DFT results

NaLi$_{3}$Sr$_{2}$Se$_{4}$ in Cm | DFT-r2SCAN | average distance from Li to its 4 nearest neighbors: 2.685 angstrom | average distance from Na to its 4 nearest neighbors: 2.763 angstrom
chalcopyrite zinc silicon phosphide in I-42d, +1% (100) biaxial strain | DFT-HSE06 | theoretical direct band gap: 2.100 eV; vs measured: unstrained ZnSiP2 (chalcopyrite, I-42d): smallest direct gap 2.96 eV (298 K, at Gamma)
zinc-blende SiGe in F-43m, under 3 GPa | DFT-r2SCAN | V/N: 20.6 Å^3/atom
Ta$_{2}$Fe$_{3}$Mn in R-3m | HSEsol | DOS within ~0.2 eV of E$_{F}$: 0.503 states/eV per atom | degree of spin polarisation around E$_{F}$: 59.25 % | maximum site-projected spin moment: 3.152 Bohr magnetons
AuInPd2 in Pmm2 | DFT-HSE06 | V/N: 17.0 Å^3/atom
K$_{3}$TaSe$_{3}$S in Cm | DFT-HSE06 | crystal density: 3.529 g/cc | mean nearest-neighbor separation: 2.710 angstrom | lattice parameter along the a axis: 8.138 angstrom | lattice parameter b: 10.60 angstrom | unit cell dimension c: 6.641 angstrom | ∠(a, c) of the conventional cell: 111.3 deg
SnHgS$_{2}$ in P-3m1 | PET-MAD-S 1.6 (machine-learned potential) (remark: without LO-TO splitting) | highest optical phonon frequency at Γ: 359 1/cm
BaZn$_{2}$AlSn in I4mm | DFT-PBEsol (remark: without LO-TO splitting) | highest optical phonon frequency at Γ: 256 1/cm
4H-SiC in P63mc, -1% biaxial strain in the (11-20) plane | DFT-r2SCAN | out-of-plane strain normal to (11-20): 0.323 %
osbornite (titanium nitride), +2% (111) biaxial strain | DFT (LDA) | V/N: 9.3 Å^3/atom; vs measured: unstrained TiN (Fm-3m): volume 9.49 Å³/atom (diffraction)
BaSrAg2P2 in P-3m1, -3.6% biaxial strain in the (0001) plane, other dimensions held | DFT-PBEsol | E$_{strained}$ − E$_{unstrained}$: 38.51 meV atom⁻¹ | average of the two in-plane principal stresses (tension taken as positive): -7.592 GPa
Ba$_{2}$CN$_{2}$Br$_{2}$ in C2/m | PET-MAD-S 1.6+D3(BJ) (machine-learned potential) | bulk modulus: 36 GPa
Mg$_{2}$ZnN$_{2}$ in C2/m | DFT-HSE06 | bulk modulus: 102 GPa
BaGaAs in P3m1 | DFT-PBEsol | formation enthalpy: -0.75 eV atom⁻¹
Ti$_{3}$SnO$_{8}$ in P-43m, in the unit cell of Zr$_{3}$SnO$_{8}$ | DFT-HSE06 | theoretical band gap E$_{g}$: 3.39 eV
Cs2LiBiCl6 in Fm-3m | DFT (LDA) | formation enthalpy: -1.82 eV atom⁻¹